First-principles data

| Compound | Space group | System | Method | Remark | Result | expt. |
|---|---|---|---|---|---|---|
| MnPtSe<sub>4</sub> | C2/m | - | rMGGAC | - | net spin moment 0.51 μB per atom | - |
| AuCu3 | I4/mmm | - | LAK | - | density of states within about 0.4 eV of the Fermi energy 0.272 states/eV per atom | - |
| ZnCoPd<sub>6</sub> | P-6m2 | SL with (m, n) = (1, 1) | DFT (r2SCAN) | - | density of states within about 0.4 eV of the Fermi energy 0.910 states/eV per atom; degree of spin polarisation around E<sub>F</sub> -37.54 %; largest atomic spin magnetic moment 2.283 μ_B | - |
| PbMgSnSe3 | P3m1 | - | PET-OMat-S (machine-learned potential) | - | atomic volume 26.3 Å^3/atom | - |
| K2ZnCdF6 | P4/mmm | 2 + 2 superlattice | DFT (PBEsol) | - | calculated band gap E<sub>g</sub> 2.83 eV | - |
| MoAl<sub>5</sub> | P6<sub>3</sub>22 | - | DFT (r2SCAN) | - | atomic volume 15.1 Å^3/atom | volume = 15.43 Å³/atom (diffraction) |
| MgAs2 | I4122 | - | MACE-MPA-0 (machine-learned potential) | - | modulus of rigidity (Hill average) 9.50 GPa; aggregate Young's modulus Y (VRH) 26.41 GPa; C11 41.70 GPa; C12 38.67 GPa; C13 34.13 GPa; C33 67.59 GPa | - |
| KNaYb2Se4 | P-6m2 | 1 + 1 superlattice | hybrid DFT (HSE06) | - | CBM effective mass 0.50 mₑ | - |
| Ir<sub>2</sub>GaSn | P-6m2 | - | PET-OMat-S (machine-learned potential) | - | C44 93.64 GPa; largest normal-mode wavenumber at the simulation cell's Brillouin-zone center 187.4 1/cm; VRH Poisson's ratio 0.362; longitudinal acoustic velocity (polycrystalline average) 4.063 km s⁻¹; shear sound speed (polycrystalline) 1.890 km s⁻¹; θ<sub>D</sub> from elastic constants 240.2 K | - |
| Pd<sub>2</sub>AlCu | Pmma | SL with (m, n) = (4, 4) | SG4 | - | atomic volume 13.5 Å^3/atom | - |
| NbS<sub>2</sub>H | R3m | - | rVV10 | - | modulus of rigidity (Hill average) 33.86 GPa; aggregate Young's modulus Y (VRH) 85.11 GPa; C11 215.2 GPa; C12 69.93 GPa; C13 12.55 GPa; C33 50.83 GPa | - |
| AgAuIn4 | P-3m1 | 2 + 2 superlattice | hybrid DFT (HSE06) | - | formation energy from the elements -0.06 eV/atom | - |
| NbMoB4 | P6/mmm | 2 + 2 superlattice | DFT (PBEsol) | - | density of states within about 0.4 eV of the Fermi energy 0.418 states/eV per atom | - |
| Co2ZrSiGe | Cmmm | 1 + 1 superlattice | WC | - | density of states within about 0.4 eV of the Fermi energy 0.675 states/eV per atom | - |
| FeCoRuGe | F-43m | SL with (m, n) = (1, 1) | PET-OMat-S (machine-learned potential) | - | atomic volume 12.8 Å^3/atom | - |
| ZnSnO<sub>3</sub> | - | sheet | HSE06+D3(BJ) | - | calculated band gap E<sub>g</sub> 0.30 eV | - |
| Mn<sub>2</sub>Ga<sub>2</sub>Se<sub>5</sub> | - | sheet, bilayer, 180° twist, Se above subsurface Se | DFT (LDA) | doubtful | work function φ 4.37 eV | - |
| VRu2Si | Fm-3m | - | DFT (PBEsol) | not the ground state | density of states within about 0.4 eV of the Fermi energy 1.005 states/eV per atom; degree of spin polarisation around E<sub>F</sub> 47.45 %; largest atomic spin magnetic moment 0.799 μ_B | - |
| LaPdGe<sub>2</sub>Si | I4mm | - | DFT (r2SCAN) | - | formation energy from the elements -0.72 eV/atom | - |
| LaAgIn3 | I4mm | - | hybrid DFT (HSE06) | - | density of states within about 0.4 eV of the Fermi energy 0.250 states/eV per atom; largest normal-mode wavenumber at the simulation cell's Brillouin-zone center 191.6 1/cm | - |
| SnAsSe<sub>3</sub> | - | sheet, bilayer, 0° twist, Se atop Se | DFT (r2SCAN) | - | density of states within about 0.2 eV of the Fermi energy 0.490 states/eV per atom | - |
| Fe2InS2 | I4/mmm | - | DFT (r2SCAN) | doubtful: it includes the strain energy of another functional's geometry | formation energy from the elements -0.17 eV/atom | - |
| Cu3FeSe2S2 | Cmm2 | 1 + 1 superlattice | HISS | - | calculated band gap E<sub>g</sub> 0.00 eV | - |
| Cu2GeS3 | Imm2 | - | DFT (r2SCAN) | - | calculated band gap E<sub>g</sub> 0.00 eV | Cu2GeS3 (Cc): band gap = 1.65 eV (powder, 295 K, quantum-efficiency edge) |
| AgAu | Pmma | SL with (m, n) = (3, 3) | DFT (PBEsol) | doubtful: the k-mesh, or the interpolation on it, may be too coarse | density of states within about 0.4 eV of the Fermi energy 0.280 states/eV per atom | - |
| ordered Zr<sub>0.5</sub>Ti<sub>0.5</sub>Ir<sub>2</sub>Cu | P4/mmm | SL with (m, n) = (1, 1) | PET-OMat-S (machine-learned potential) | - | formation energy from the elements -0.54 eV/atom | - |
| HfMn<sub>2</sub>P<sub>2</sub> | I4/mmm | - | LDA (VWN) | - | density of states within about 0.4 eV of the Fermi energy 0.728 states/eV per atom | - |
| ordered BaAl<sub>0.5</sub>Ga<sub>0.5</sub>SnH | P3m1 | SL with (m, n) = (1, 1) | TASK | - | CBM effective mass 0.08 mₑ | - |
| CaLaTe<sub>2</sub> | P4/mmm | - | hybrid DFT (HSE06) | - | formation energy from the elements -1.79 eV/atom | - |
| Ni<sub>3</sub>Pd<sub>3</sub>Cd<sub>2</sub> | P-6m2 | SL with (m, n) = (1, 1) | MACE-MPA-0 (machine-learned potential) | - | atomic volume 15.1 Å^3/atom | - |
| PdAl | Pnma | - | hybrid DFT (HSE06) | - | atomic volume 14.4 Å^3/atom | - |
| Ti4IrCu | P4/mmm | - | MACE-MPA-0 (machine-learned potential) | - | formation energy from the elements -0.40 eV/atom | - |